DFT results

zircon-type LuPO4 [I41/amd, #141], -1.5% uniaxial strain along [001] by DFT-r2SCAN (remark: without LO-TO splitting) → top optical phonon 1076 cm-1; vs measured: unstrained LuPO4 (I41/amd): highest zone-centre phonon = 1069 cm⁻¹ (single crystal, polarized micro-Raman at room temperature)
MgSrO2 [P3121, #152] by DFT-r2SCAN (remark: without LO-TO splitting) → top optical phonon 660 cm-1
Au2Pt [C2/m, #12] by DFT-PBEsol (remark: without LO-TO splitting) → top optical phonon 168 cm-1
SnAlLu [P-6m2, #187] by DFT-r2SCAN (remark: without LO-TO splitting) → top optical phonon 246 cm-1
GeAs2Te4 [R-3m, #166], +1.2% biaxial strain in the (0001) plane by DFT (LDA) (remark: without LO-TO splitting) → top optical phonon 193 cm-1
ordered Hf0.5Zr0.5GeO4 [I-4m2, #119], +1.5% biaxial strain in the (100) plane by DFT-r2SCAN (remark: without LO-TO splitting) → top optical phonon 892 cm-1
Bi2SrO6 [P-31m, #162] by DFT-r2SCAN (remark: without LO-TO splitting) → top optical phonon 578 cm-1
YIr2Zn [R3m], on the lattice of YCo2Zn by DFT-r2SCAN (remark: without LO-TO splitting) → top optical phonon 256 cm-1
GaAgGeO4 [I-4, #82] by PET-OMAD-S (machine-learned potential) (remark: without LO-TO splitting) → top optical phonon 800 cm-1
ordered ZrS1.5Te0.5 [P3m1, #156], on the lattice of Pt2S3Te by rVV10 (remark: without LO-TO splitting) → top optical phonon 352 cm-1
ordered Cd0.25Hg0.25Zn0.5Te [P-42m, #111] by PET-OMAD-S (machine-learned potential) (remark: without LO-TO splitting) → top optical phonon 173 cm-1
PdTi2Sb3 [P-4m2, #115] by MACE-MPA-0 (machine-learned potential) (remark: without LO-TO splitting) → top optical phonon 198 cm-1